[DFT-r2SCAN] VW in Pm-3m: volume = 14 Å³ per atom
[DFT-r2SCAN] Nb10Zn2C7 in Pm: bulk modulus = 210 GPa
[r²SCAN+rVV10] (010)-oriented Cd5Zn(SH)S5Cl surface in Cmc21: semilocal ionisation energy = 7.06 eV, semilocal electron affinity = 5.26 eV
[DFT-HSE06] cadmium selenogallate in Pc: calculated least direct gap = 2.42 eV, calculated band gap with spin-orbit coupling = 2.30 eV [measured: CdGa2Se4 (I-4): smallest direct gap 2.43 eV (optical absorption), band gap 2.43 eV (single crystal, photoelectric measurements)]
[RPBE] CoScTe in F-43m, (110) surface: adsorption energy of H by RPBE = -0.90 eV
[DFT-r2SCAN] Li3La3W2O12 in Ia-3d: net moment = 0.0 μB per atom
[DFT-r2SCAN] (010)-oriented Be2PN3 surface in Cmc21: ionization potential = 6.4 eV
[DFT-PBEsol] Sc6Ti21C26 in Fm-3m, H interstitial defect: binding energy of one added H atom = 1.63 eV, volume that one added H atom takes up = -0.6 Å³, change of the cell's net moment with one H atom added = -0.93 μB
[r²SCAN+rVV10] Pb4O3I2 in Pbam: volume = 27 Å³ per atom
[r²SCAN+rVV10] tetragonal bismuthyl bromide in P4/nmm: volume = 21 Å³ per atom [measured: volume 20.64 Å³/atom (diffraction)]
[DFT-r2SCAN] Mg3Al2As4 in P-42m: volume = 23 Å³ per atom
[r²SCAN+U+rVV10] Cu5Al5SiO12 in Pm: calculated band gap = 2.6 eV
[rev-vdW-DF2] silver(I) bromide in Cmcm: energy of formation = -0.3 eV per atom [measured: AgBr (Fm-3m): formation enthalpy -0.52013 eV/atom (298 K)]
[DFT-r2SCAN] Ta2WAu in Cmme: volume = 17 Å³ per atom
[DFT-r2SCAN] (001)-oriented NaGa3Ge surface in P4/mmm: work function = 3.5 eV
[DFT-r2SCAN] Ti4C3Se in R-3m: mean surface energy of the equilibrium shape = 1.09 J/m², share of the equilibrium shape on its main form of face = 62 %, flatness of the equilibrium shape = 1.98, elongation of the equilibrium shape = 1, sphericity of the equilibrium shape = 0.78, formation energy of a 5 nm particle = -0.915 eV per atom
[DFT-HSE06] beryllium tungstate in I-4: calculated least direct gap = 6.50 eV, calculated band gap with spin-orbit coupling = 6.42 eV
[DFT-r2SCAN] Nb48CuC24 in P-31m, no spin: density = 7.83 g/cm³, cohesive energy = 7.31 eV/atom, states at Fermi level = 0.387 per eV per atom
[DFT-r2SCAN] (011)-oriented ScGa2 surface in Imma: work function = 4.5 eV
[DFT-r2SCAN] HfFeSi in Pnma: volume = 15 Å³ per atom
[DFT-r2SCAN] rock-salt scandium monoarsenide in Fm-3m, ISPIN = 1: volume = 21 Å³ per atom [measured: ScAs (Fm-3m): volume 20.39 Å³/atom (diffraction)]
[HSE06+D3] silicon(IV) selenide in P21/c: calculated band gap = 3.1 eV [measured: SiSe2 (phase not stated): band gap 2.4 eV]
[DFT-r2SCAN] Pb2OsO6 in Fm-3m: net moment = 0.0 μB per atom
[HSE06 with spin-orbit coupling] Cu2GaAlTe4 in I-4: calculated band gap = 1.4 eV [measured: Cu2GaAlTe4 (alloy, I-42d): band gap 1.65 eV (film, optical absorption)]
[DFT-r2SCAN] magnesium hexafluorostannate in R-3: electronic permittivity by r2SCAN = 2.02
[DFT-r2SCAN] Ni9CdInSnN3 in R3m: net moment = 0.0 μB per atom
[r²SCAN+rVV10, with faces that a learned potential relaxed and DFT didn't] Cu6Sn4Si6P12S in I-43m: formation energy of a 5 nm particle, from slabs that a learned potential relaxed and DFT didn't = -0.055 eV per atom
[DFT-r2SCAN] (021)-oriented BeB6C surface in C2/m: surface energy = 3.1 J/m²
[DFT-r2SCAN] LuB3C3 in P-62m: net moment = 0.0 μB per atom
[vdW-DF-cx] Pb4Al2O7 in P-3: volume = 17 Å³ per atom
[DFT-r2SCAN] Nb3Re in Fm-3m, interstitial H: change of the cell's net moment with one H atom added = 0.00 μB
[DFT-r2SCAN] (210)-oriented Ca7HgO8 surface in Fm-3m: surface energy = 1.2 J/m²